LiCoAsO4 (Pnma)
functional: r²SCAN+U and HSE06
electronic permittivity: 3.21
ionic permittivity: 5.25
refractive index: 1.79
birefringence: 0.013
reflectance below the gap: 0.081
electronic polarisability: 7.75 Å³ per formula unit

rock-salt TlCl (Fm-3m)
functional: r²SCAN and r²SCAN+rVV10
electronic permittivity: 4.20
ionic permittivity: 12.0
refractive index: 2.05
birefringence: 0.000
reflectance below the gap: 0.118
electronic polarisability: 7.93 Å³ per formula unit
observed: TlCl (Pm-3m): electronic permittivity 4.76 (293 K), refractive index 2.193 (single crystal)